Simulation summary

compound; symmetry; measured; theory; remark; result
Ho(OH)2Br; P21/m; -; HSE06+D3; 4f levels left out; "computed smallest direct gap 5.19 eV; computed Eg (with SOC) 5.05 eV"
TlInS2-III; P63/mmc; "TlInS2 (C2/c): band gap = 2.2 eV (indirect); TlInS2 (layered, C2/c): smallest direct gap = 2.58 eV (10 K, absorption and reflection spectroscopy)"; HSE06; -; "computed smallest direct gap 1.98 eV; computed Eg (with SOC) 0.83 eV"
Ca₄DyO(BO₃)₃; Cm; -; HSE06; 4f levels left out; computed smallest direct gap 6.30 eV
double perovskite cesium sodium scandium chloride; -; -; HSE06; -; "computed smallest direct gap 5.54 eV; computed Eg (with SOC) 5.52 eV"
CsSnSbTe₃; P3m1; -; HSE06; -; "computed smallest direct gap 0.93 eV; computed Eg (with SOC) 0.53 eV"
ScTaO4; C2/m; -; HSE06; -; "computed smallest direct gap 5.81 eV; computed Eg (with SOC) 5.24 eV"
CuAu2AsO4; P1; -; HSE06; -; "computed smallest direct gap 1.51 eV; computed Eg (with SOC) 1.06 eV"
CuIn₃Sb₂Te₂; P4̄m2; -; r2SCANh; -; "computed smallest direct gap 0.58 eV; mass density 5.78 g/cm^3; formation energy ΔEcp relative to the most competing phases 10 meV/atom"
Bi3InTa4O16; P2; -; HSE06; -; computed smallest direct gap 4.22 eV
Pb₂TeO₅; C2/c; -; HSE06; -; computed smallest direct gap 3.65 eV
K3AsSe3; P213; -; HSE06; -; "computed smallest direct gap 3.01 eV; computed Eg (with SOC) 2.94 eV"
germanium monoarsenide (GeAs); C2/m; band gap = 0.8 eV (monoclinic layered, single crystal, 77 K, scanning tunnelling spectroscopy), density = 5.37 g/cm³ (SiAs type, directly measured density); HSE06+D3; -; "computed smallest direct gap 0.73 eV; computed Eg (with SOC) 0.72 eV; mass density 5.62 g/cm^3; formation energy ΔEcp relative to the most competing phases -14 meV/atom"
(HNO3)(XeF2); Pnma; -; HSE06; -; "computed smallest direct gap 4.77 eV; computed Eg (with SOC) 4.66 eV"
delafossite AgScO₂; R3̄m; optical gap = 3.8 eV (powder, diffuse reflectance); HSE06; -; "computed smallest direct gap 4.16 eV; computed Eg (with SOC) 3.53 eV; mass density 5.54 g/cm^3; formation energy ΔEcp relative to the most competing phases -28 meV/atom"
Cs₃In₂I₇; C2/m; -; HSE06; -; "computed smallest direct gap 2.45 eV; computed Eg (with SOC) 2.25 eV"
SrNdCuGaO₅; Cm; -; r2SCAN; 4f levels left out; computed smallest direct gap 1.14 eV
ScTa(AsO₄)₂(SO₄); Cc; -; HSE06; -; "computed smallest direct gap 5.23 eV; computed Eg (with SOC) 5.17 eV"
monoclinic aluminum orthoniobate; C2/m; -; HSE06; -; computed smallest direct gap 5.37 eV
RbTmBr₄; C2/c; -; r2SCAN+rVV10; 4f levels left out; computed smallest direct gap 4.45 eV
orthorhombic potassium metaniobate; -; -; HSE06; -; computed smallest direct gap 4.36 eV
Cs₂HgNiCl₆; I4/mmm; -; HSE06; -; "computed smallest direct gap 1.85 eV; computed Eg (with SOC) 1.83 eV"
Sr₂Ca(BO₃)₂; C2/c; -; HSE06; -; "computed smallest direct gap 6.32 eV; computed Eg (with SOC) 6.32 eV; mass density 3.84 g/cm^3; formation energy ΔEcp relative to the most competing phases 0 meV/atom"
BiSbTe₃; R3m; -; HSE06; -; computed smallest direct gap 0.48 eV
ordered ZnSn₀.₅Ge₀.₅N₂; Pmn2₁; -; HSE06; -; "computed smallest direct gap 1.98 eV; computed Eg (with SOC) 1.98 eV; mass density 6.36 g/cm^3; formation energy ΔEcp relative to the most competing phases 25 meV/atom"